First-principles data

Cu2CdSnSe4 (Pmn21) by DFT (r2SCAN) => cell volume per atom 24.6 Å^3/atom; vs experimental value: Cu2CdSnSe4 (I-42m): volume 24.26 Å³/atom (diffraction)
O8RbSe2Y (I-4) by DFT (r2SCAN) => cell volume per atom 13.5 Å^3/atom
AlTe8V4 (C2/m) by r2SCAN+rVV10 (remark: the magnetic order is undecided) => maximum magnetic moment on an individual atom 1.95 Bohr magnetons, magnetic polarization J 0.25 T, abs((N_↑ − N_↓)/(N_↑ + N_↓)) at EF 71 %, energy of the lowest non-ferromagnetic order relative to the ferromagnetic state 3 meV per magnetic atom
LaMgAuP2 (P3m1) by DFT (r2SCAN) => crystal density 6.44 g/cc, decomposition energy (negative if stable) -13 meV/atom, E_coh 4.24 eV per atom
AlNTi2 (P63/mmc) by DFT (r2SCAN) => crystal density 4.35 g/cc, decomposition energy (negative if stable) -41 meV/atom, E_coh 5.72 eV per atom, DOS at EF 0.46 per eV per atom; vs experimental value: density 4.3 g/cm³
CoFe6Si (R-3m) by DFT (r2SCAN) => area-averaged γ of the equilibrium crystal shape (ECS) 2.50 J/m2, particle flatness (Wulff model) 1.02, elongation of the equilibrium morphology 1, degree of sphericity of the equilibrium crystal habit 0.97, nanoparticle formation energy (size 5 nm) 0.064 eV per atom
Co2Ga2Ge (P-3m1) by DFT (r2SCAN) => crystal density 8.25 g/cc, decomposition energy (negative if stable) 16 meV/atom, E_coh 3.95 eV per atom, DOS at EF 0.61 per eV per atom
Cu4Se3Tl (P4/mmm) by DFT (r2SCAN) => formation enthalpy -0.24 eV per atom
CsHNO2P (R-3) by hybrid DFT (HSE06) => calculated minimum direct band gap 6.88 eV
AsErTe (Pnma) by hybrid DFT (HSE06) (remark: 4f levels left out) => calculated minimum direct band gap 0.58 eV, calculated electronic band gap Eg with SOC included 0.49 eV
BFe5Si2 (I4/mcm), (001) face by RPBE => RPBE adsorption energy of O -0.359 eV
Rb2Ti2O5 (rubidium dititanate) (C2/m) by DFT (r2SCAN) => cell volume per atom 16.6 Å^3/atom